MS-PBEl run on Ti₂PdN (R-3m) (remark: doubtful: the average over energy may be far from the value at the Fermi level itself, and can even change the other way) finished: density of states N(E) averaged over approximately E_F ± 0.4 eV = 0.613 states/eV per atom
hybrid DFT (HSE06) run on CdZnIn₄O₈ (R3m) finished: calculated widest gap in the density of states around E_F = 2.071 eV, calculated occupied-unoccupied gap = 2.071 eV
MS2 run on Ga₈P₅As₃ (P1), neutral antisite P on the As sublattice (site 2 of 3), 32-site supercell finished: calculated widest gap in the density of states around E_F = 1.673 eV, calculated occupied-unoccupied gap = 1.673 eV
DFT (LDA) run on Ba₄SeTe₃ (Cmmm), neutral H at an interstitial site, 32-site supercell finished: calculated widest gap in the density of states around E_F = 0.988 eV, calculated occupied-unoccupied gap = 0.000 eV
DFT-PBEsol run on Ga₅P₂As₂Sb (C2) (remark: without LO-TO splitting) finished: maximum zone-center phonon frequency (no LO-TO splitting) = 355 cm^-1
HISS run on SrZnOTe (P6₃mc), (11-20) facet, film 8.3 angstroms in thickness finished: calculated minimum direct energy gap = 3.672 eV
hybrid DFT (HSE06) run on LaRh₆In₅ (Cmmm), (010) facet, film 13.6 angstroms in thickness finished: calculated bandgap energy = 0.00 eV
r²SCAN+SOC run on Mo₅RuIrAl (Pmm2), neutral missing Mo atom (site 1 of 3), vs. pure elements, 32 atoms/cell (remark: doubtful: it includes the strain energy of another functional's geometry) finished: defect formation enthalpy ΔH_f = 2.90 eV
rVV10 run on Sc₂BiSbTe₆ (Pm) finished: incompressibility = 34 GPa
DFT-PBEsol run on UAsS (I4/mmm) finished: atomic volume = 19.1 Å3/atom; vs experiment: UAsS (P4/nmm): volume 20.41 Å³/atom (diffraction)
DFT (r2SCAN) run on FrLuS₂ (P6₃/mmc), (11-20) facet, film 6.0 angstroms in thickness finished: calculated minimum direct energy gap = 2.191 eV
DFT-PBEsol run on MgZnPt₆ (Fm-3m) finished: heat of formation = -0.44 eV atom⁻¹